First-principles data

In experiments on CoCl2 (R-3m), the refractive index is 1.51 (at 630 nm). When CdCl2-type CoCl2 (R-3m) is calculated with PBE+U (remark: of the electrons alone, at long wavelengths), the index of refraction (n) is 1.78 and the birefringence δ is 0.341.
When ZnY2BaO5 (Pnma, No. 62) is calculated with revPBE+D3 (remark: of the electrons alone, at long wavelengths), the index of refraction (n) is 2.13 and the birefringence δ is 0.0255.
In experiments on Be2SiO4 (R-3), the refractive index is 1.66 (rhombohedral, anisotropic) and the size of the birefringence is 0.016 (phenakite, single crystal, at 589 nm). When beryllium orthosilicate (R-3, No. 148) is calculated with r2SCAN0 (remark: of the electrons alone, at long wavelengths), the index of refraction (n) is 1.62 and the birefringence δ is 0.0145.
Experiment gives RbI (Fm-3m) a refractive index of 1.615 (at 2000 nm). We ran r2SCANh on rock-salt RbI (Fm-3m) (remark: of the electrons alone, at long wavelengths) and found that its index of refraction (n) is 1.61 and its birefringence δ is 0.000.
Measurements on ZnCa2Si2O7 (P-421m) find a refractive index of 1.657 (hardystonite, at 589 nm, along c). When melilite-type ZnCa2Si2O7 is calculated with revPBE (remark: of the electrons alone, at long wavelengths), the index of refraction (n) is 1.73 and the birefringence δ is 0.0104.
As measured, SnS (Pnma) has a refractive index of 3.6 (single crystal, doped, infrared reflectivity). When α-SnS (Pnma) is calculated with r²SCAN (remark: of the electrons alone, at long wavelengths), the index of refraction (n) is 3.33 and the birefringence δ is 0.211.
Experiment gives ZnS (F-43m) a refractive index of 2.36 (β, single crystal, at 600 nm). Experiment gives ZnS (wurtzite, P63mc) a size of the birefringence of 0.02. We ran HSE on zinc-blende ZnS (F-43m) (on the r2SCAN structure) (remark: on the structure from r²SCAN, of the electrons alone, at long wavelengths) and found that its index of refraction (n) is 2.27 and its birefringence δ is 0.000.
In experiments on ZnF2 (P42/mnm), the refractive index is 1.497 (rutile, single crystal). When tetragonal zinc(II) fluoride is calculated with r²SCAN (remark: of the electrons alone, at long wavelengths), the index of refraction (n) is 1.54 and the birefringence δ is 0.0302.
Experiment gives DyFeO3 (Pnma) a size of the birefringence of 0.034 (orthorhombic perovskite, at 633 nm). We ran GGA-PBE on dysprosium ferrite (Pnma, No. 62) (remark: of the electrons alone, at long wavelengths) and found that its index of refraction (n) is 3.41 and its birefringence δ is 0.213.
Measurements on BN (F-43m) find a refractive index of 2.117 (zincblende, nominally at 540-590 nm). Measurements on BN (hexagonal layered (hBN), P63/mmc) find a size of the birefringence of 0.9 (single crystal, at 250 nm, optically negative, imaging spectroscopic ellipsometry). When boron nitride (F-43m, No. 216) is calculated with RPBE (remark: of the electrons alone, at long wavelengths), the index of refraction (n) is 2.15 and the birefringence δ is 0.000.
Experiment gives C (Fd-3m) a refractive index of 2.42 (diamond, average index). Experiment gives C (graphite, P63/mmc) a size of the birefringence of 0.5 (single crystal). When cubic diamond (carbon) is calculated with r²SCAN (remark: of the electrons alone, at long wavelengths), the index of refraction (n) is 2.40 and the birefringence δ is 0.000.
Measurements on ZnSe (F-43m) find a refractive index of 2.44 (at 2300 nm). When zinc-blende ZnSe is calculated with B3LYP (remark: of the electrons alone, at long wavelengths), the index of refraction (n) is 2.50 and the birefringence δ is 0.000.
We ran r²SCAN on SmPO4 (P21/c) (on the r2SCAN+D4 structure) (remark: of the electrons alone, at long wavelengths) and found that its index of refraction (n) is 1.82 and its birefringence δ is 0.0661.
As measured, CsF (Fm-3m) has a refractive index of 1.506 (at 300 nm). When rock-salt CsF (Fm-3m) is calculated with revPBE (remark: of the electrons alone, at long wavelengths), the index of refraction (n) is 1.47 and the birefringence δ is 0.000.
We ran LDA on orthorhombic bismuth orthoniobate (remark: of the electrons alone, at long wavelengths) and found that its index of refraction (n) is 2.52 and its birefringence δ is 0.121.
As measured, KTaO3 (Pm-3m) has a refractive index of 2.24 (cubic, single crystal, at 623 nm). We ran r2SCAN with independent particles and HSE06's gap, at 589 nm on potassium tantalum oxide (Pm-3m, No. 221) (with r2SCAN cell and atomic positions) and found that its index of refraction (n) is 2.18 and its birefringence δ is 0.000.
In experiments on ZnSiAs2 (I-42d), the refractive index is 3.1 (experimental value quoted from a compilation). We ran HSE on chalcopyrite ZnSiAs2 (I-42d) (on the r2SCAN structure) (remark: on the structure from r²SCAN, of the electrons alone, at long wavelengths) and found that its index of refraction (n) is 3.20 and its birefringence δ is 0.0287.
We ran r2SCAN+D3 on perovskite strontium metagermanate (remark: of the electrons alone, at long wavelengths) and found that its index of refraction (n) is 2.06 and its birefringence δ is 0.000.
When CuCl (F-43m) is measured, the refractive index is 1.93 (cubic). We ran GGA-PBEsol on γ-copper monochloride (with r2SCAN cell and atomic positions) (remark: on the structure from r²SCAN, of the electrons alone, at long wavelengths) and found that its index of refraction (n) is 2.38 and its birefringence δ is 0.000.
Measurements on YVO4 (I41/amd) find a refractive index of 2.1 (tetragonal, single crystal, average index) and a size of the birefringence of 0.23 (tetragonal, single crystal, at 589 nm). When YVO4 (I41/amd) (on the r2SCAN+rVV10 structure) is calculated with r²SCAN (remark: of the electrons alone, at long wavelengths), the index of refraction (n) is 1.99 and the birefringence δ is 0.187.
Measurements on AlAs (F-43m) find a refractive index of 3.1 (zincblende, 300 K). We ran r²SCAN on zinc-blende aluminium arsenide (F-43m, No. 216) (remark: of the electrons alone, at long wavelengths) and found that its index of refraction (n) is 2.85.
When orthorhombic lithium copper vanadate (using the r2SCAN-rVV10 relaxed structure) is calculated with HSE (remark: on the structure from r²SCAN+rVV10, of the electrons alone, at long wavelengths), the index of refraction (n) is 2.07 and the birefringence δ is 0.210.
Experiment gives Mg(OH)2 (P-3m1) a refractive index of 1.58 (brucite, at 589 nm) and a size of the birefringence of 0.02 (brucite, at 589 nm, uniaxial positive). We ran revPBE+D3 on brucite MDH (remark: of the electrons alone, at long wavelengths) and found that its index of refraction (n) is 1.63 and its birefringence δ is 0.0113.
Experiment gives RbMnF3 (Pm-3m) a refractive index of 1.478 (at 589 nm). We ran GGA-PBEsol on perovskite rubidium trifluoromanganate (Pm-3m, No. 221) (remark: of the electrons alone, at long wavelengths) and found that its index of refraction (n) is 1.67 and its birefringence δ is 0.000.